Calculated properties

| Compound | Space group | Theory | Volume [Å³ per atom] | observed |
|---|---|---|---|---|
| Cu1 Hf2 Li1 Se5 | Cmcm, #63 | PBE+D3(BJ) | 21.2 | - |
| tiemannite (HgSe) | - | DFT-PBEsol | 29.0 | volume = 28.07 Å³/atom (diffraction) |
| Li2F | P-3m1 | DFT-PBEsol | 12.0 | - |
| Ge2N2O | Cmc21 | MACE-MPA-0 (machine-learned potential) | 14.2 | volume = 13.68 Å³/atom (diffraction) |
| zincblende GaP | - | SCAN | 20.5 | volume = 20.24 Å³/atom (diffraction) |
| Cl3 Cs1 Pb1 | Pnma, #62 | DFT (LDA) | 30.1 | Cl3 Cs1 Pb1 (Pm-3m): volume = 35.22 Å³/atom (diffraction) |
| ordered Zr0.5Ti0.5O2 | Pmma, #51 | r²SCAN+D3(BJ) | 12.8 | - |
| C1 Ge1 | P63/mmc, #194 | DFT (LDA) | 15.3 | - |
| Cd1 O3 Zn2 | R3, #146 | DFT-PBE | 13.8 | - |
| Al3 Ga2 In1 P6 | Cm, #8 | MACE-MPA-0+D3(BJ) (machine-learned potential) | 21.1 | - |
| ordered InSe0.5S0.5 | Cm, #8 | r²SCAN+rVV10 | 27.8 | - |
| ordered Si0.3125Ge0.6875 | Pm, #6 | DFT-r2SCAN | 21.8 | - |
| ordered Cd0.25Zn0.75O | Amm2, #38 | SevenNet-l3i5 (machine-learned potential) | 14.1 | - |
| ordered Mg0.5Zn0.5O | P-4m2, #115 | DFT-PBEsol | 11.8 | - |
| Hg2SeS | P-4m2 | SevenNet-0 (machine-learned potential) | 28.9 | - |
| ordered In0.75Al0.25P | P3m1, #156 | PET-MAD-S 1.6 (machine-learned potential) | 24.4 | - |
| MoSeTe | Pnma | r²SCAN+D3(BJ) | 23.3 | - |
| Bi2 Cd1 O6 | Pmn21, #31 | DFT-r2SCAN | 14.3 | Bi2 Cd1 O6 (P321): volume = 13.93 Å³/atom (diffraction) |
| Ge2 Se1 Sn1 Te2 | P3m1, #156 | DFT-r2SCAN | 28.2 | - |
| ordered Si0.25Ge0.75 | P-4m2, #115 | DFT-PBEsol | 22.2 | - |
| Ti2CS | P63/mmc | PET-OMat-S (machine-learned potential) | 12.5 | volume = 12.49 Å³/atom (diffraction) |
| Cs1 F6 K1 Mg2 | Fm-3m, #225 | DFT-PBEsol | 13.7 | - |
| Ge3 Pd5 Pt1 | Amm2, #38 | PET-OMAD-S (machine-learned potential) | 14.7 | - |
| chalcopyrite AgAlSe2 | I-42d, #122 | PET-MAD-S 1.6 (machine-learned potential) | 24.6 | volume = 23.83 Å³/atom (diffraction) |